Calculated properties

[PET-OMat-S (machine-learned potential)] In6P2AsSb3 [P3m1] (remark: without LO-TO splitting): highest optical phonon frequency at Γ = 286 1/cm
[PET-OMAD-S (machine-learned potential)] double perovskite barium zinc tungstate (remark: without LO-TO splitting): highest optical phonon frequency at Γ = 803 1/cm [measured: highest zone-centre phonon 822 cm⁻¹ (powder, Raman)]
[DFT-PBEsol] Ca5VO6 [C2/m], -1% uniaxial strain along [010] (remark: not the ground state; without LO-TO splitting): highest optical phonon frequency at Γ = 480 1/cm
[r2SCAN+D3(BJ)] BiAlO3 [R-3, No. 148], in the BiGaO3 lattice (remark: without LO-TO splitting): highest optical phonon frequency at Γ = 708 1/cm
[PET-OMat-S (machine-learned potential)] Si3C [C2/m], -0.75% biaxial strain in the (001) plane (remark: without LO-TO splitting): highest optical phonon frequency at Γ = 685 1/cm
[DFT-PBEsol] CaAl2Te4 [P4/nbm, No. 125], -1% biaxial strain parallel to (001) (remark: without LO-TO splitting): highest optical phonon frequency at Γ = 364 1/cm
[PET-OMAD-S (machine-learned potential)] Li4CaN2 [I4_1/amd, No. 141] (remark: without LO-TO splitting): highest optical phonon frequency at Γ = 788 1/cm
[DFT-PBEsol] KLaHf2O6 [C2/m, No. 12] (remark: without LO-TO splitting): highest optical phonon frequency at Γ = 766 1/cm
[DFT (r2SCAN)] Nb5Ti [C2/m, No. 12] (remark: without LO-TO splitting): highest optical phonon frequency at Γ = 197 1/cm
[HSE06+D3] SiBr2Cl [C2/m, No. 12] (remark: without LO-TO splitting): highest optical phonon frequency at Γ = 593 1/cm
[PET-OMAD-S (machine-learned potential)] AgSn2 [Fm-3m, No. 225], -0.8% biaxial strain parallel to (111) (remark: without LO-TO splitting): highest optical phonon frequency at Γ = 118 1/cm
[DFT (r2SCAN)] K4H2ClBr [P2/m, No. 10] (remark: without LO-TO splitting): highest optical phonon frequency at Γ = 618 1/cm
[DFT-PBEsol] In4As2NP [Cm] (remark: without LO-TO splitting): highest optical phonon frequency at Γ = 452 1/cm
[GAM] AgIrS2 [P-3m1, No. 164], in the NaIrS2 lattice (remark: without LO-TO splitting): highest optical phonon frequency at Γ = 302 1/cm
[DFT-PBEsol] AgAlSn [F-43m, No. 216] (remark: without LO-TO splitting): highest optical phonon frequency at Γ = 176 1/cm
[DFT-PBEsol] TiMnRhSn [F-43m, No. 216], in the TiMnCoSn lattice (remark: without LO-TO splitting): highest optical phonon frequency at Γ = 279 1/cm